First-principles data

Crystal; Symmetry; Case; Functional; Remark; Result; measured
RuHfSr2O6; P4/mmm, tetragonal; -; SevenNet-0 (machine-learned potential); -; average volume per atom 13 Å3/atom; -
t-ZrO2; -; -; HSE06@PBE; -; theoretical lowest direct band-gap energy E_dir 6.205 eV; ZrO2 (tetragonal, P42/nmc): smallest direct gap = 5.87 eV (film, nanostructure, 5 nm layers in Al2O3 nanolaminate, Al2O3 absorption subtracted, optical transmission and reflection)
GaInNi4Mn2; R-3m, rhombohedral; -; r2SCAN meta-GGA; -; magnetic moment per atom 1.2 μB/atom; GaInNi4Mn2 (alloy, Fm-3m): saturation moment per atom = 1.034 μB (6 K, SQUID magnetometry)
ordered Sn0.25Ge0.75; P3m1, trigonal; -; LDA (VWN); -; N(E) within ~0.2 eV of EF 0.095 states/eV per atom; -
EuH2; Fm-3m, cubic; -; MACE-MPA-0 (machine-learned potential); -; energy per atom referenced to the Pnma structure -4.67 meV/atom; -
Cu2SbBr; P3m1, trigonal; pressurized to 2 GPa; PBE+D3; -; N(E) within ~0.4 eV of EF 0.384 states/eV per atom; -
CuAuO4Br2; -; sheet; DFT (PBEsol); -; CBM effective mass 1.52 m0; -
InCu2LuO4; P-3m1, trigonal; -; r²SCAN+D3(BJ); without LO-TO splitting; highest optical phonon frequency at Γ 746 cm^-1; -
Mo2WTa2; I4mm, tetragonal; +1.5% (001) biaxial strain, out-of-plane dimension fixed; EAM (force field); -; "strain energy 11.89 meV/atom; direction-averaged in-plane stress σip (positive for tension) 7.438 GPa"; -
WVSi4; Cmmm, orthorhombic; +1% uniaxial deformation along [100]; PET-OMAD-S (machine-learned potential); -; "strain energy 1.555 meV/atom; uniaxial normal stress (compression negative) 3.813 GPa"; -
Sn2CdZnO6; Cm, monoclinic; -1.5% uniaxial deformation along [001]; DFT (PBE); -; average volume per atom 14 Å3/atom; -
fluorite-type CoSi2; -; -; GFN1-xTB (tight binding); -; bulk modulus K 173 GPa; CoSi2 (Fm-3m): bulk modulus = 158 GPa (298 K, 660 Å film on Si(100), from fitted C11 and C12, Brillouin scattering)
AlInGa2O6; P-3m1; +0.75% biaxial strain in the (10-10) plane; MACE-MPA-0 (machine-learned potential); -; "strain energy 0.870 meV/atom; direction-averaged in-plane stress σip (positive for tension) 1.669 GPa"; -
VTa3C4; P21/m, monoclinic; -; DFT (PBEsol); -; average volume per atom 10 Å3/atom; -
Sb2Te3; R-3m, rhombohedral; -; r²SCAN+rVV10; -; average volume per atom 33 Å3/atom; volume = 31.24 Å³/atom (diffraction)
ordered HgS0.5Se0.5; Cm, monoclinic; under biaxial strain of +1.2% in the (001) plane; Stillinger-Weber (force field); -; "strain energy 1.980 meV/atom; direction-averaged in-plane stress σip (positive for tension) 0.981 GPa"; -
MnRb2Se2O6; R-3m, rhombohedral; -; r2SCAN meta-GGA; -; magnetic moment per atom 0.0 μB/atom; -
ordered Ge1.5Si1.5N4; R3, rhombohedral; -2.4% uniaxial deformation along [0001]; DFT (PBEsol); -; mean transverse strain ε_trans 0.488 %; -
ReMo3S8; P-6m2, hexagonal; pressurized to 3 GPa; PBE+D3(BJ); -; "lattice constant a 3.117 angstrom; c 23.33 angstrom; theoretical density 6.181 g/cm^3; mean NN distance 2.389 angstrom; distance from sulfur to the closest atom in its first coordination shell 2.388 angstrom; maximum distance from S to its first-shell neighbors 2.390 angstrom"; -
CaCl2-type CaBr2; Pnnm, orthorhombic; -; HSE06@PBE; -; theoretical band gap 6.0 eV; -
Cr2Te3; R-3; -; DFT-LDA; -; ΔEf 0.0 eV/atom; -
AlIrPtAs; Pmn21, orthorhombic; -; rSCAN; doubtful: it includes the strain energy of another functional's geometry; ΔEf -0.6 eV/atom; -
Zr3SiO8; C2/m, monoclinic; -; HSE06@PBE; -; theoretical band gap 4.3 eV; -
GaAl2N3; P3m1; +3% uniaxial strain along [0001], other dimensions held; DFT (PBEsol); without LO-TO splitting; highest optical phonon frequency at Γ 733 cm^-1; -
CdF2; -; sheet, uniaxial strain of +1.6% parallel to the shortest primitive vector; r2SCAN meta-GGA; -; electron affinity χ 4.5 eV; -
Co3Ag2B2; Pbam; -; DFT (PBE); -; largest local magnetic moment (spin contribution) 0.000 μB; -
SnMg2SiO6; Cm, monoclinic; -; DFT (PBE); -; ΔEf -2.2 eV/atom; -
O3-type VNaS2; -; -; PET-OMat-S (machine-learned potential); not the ground state; average volume per atom 18 Å3/atom; VNaS2 (R3m): volume = 16.98 Å³/atom (diffraction)
ordered Ta0.25Nb0.75O2; Cmmm, orthorhombic; [010], [100] shear strain component = +5.4%; DFT (PBEsol); -; "strain energy 4.613 meV/atom; τ_shear 2.378 GPa"; -
Ba3Ti2SnO9; Pmm2; +1.6% uniaxial strain along [100]; HSE06 hybrid DFT; -; theoretical band gap 3.3 eV; -
Pb3Ti2SnO9; P4mm; +2% biaxial strain in the (100) plane, other dimensions held; DFT (PBEsol); -; "mean NN distance 2.052 angstrom; distance from lead to the closest atom in its first coordination shell 2.503 angstrom; maximum distance from Pb to its first-shell neighbors 3.216 angstrom"; -
ordered AlP0.875As0.125; Cm, monoclinic; under biaxial strain of +1% in the (010) plane; DFT (PBEsol); doubtful; CBM effective mass 0.19 m0; -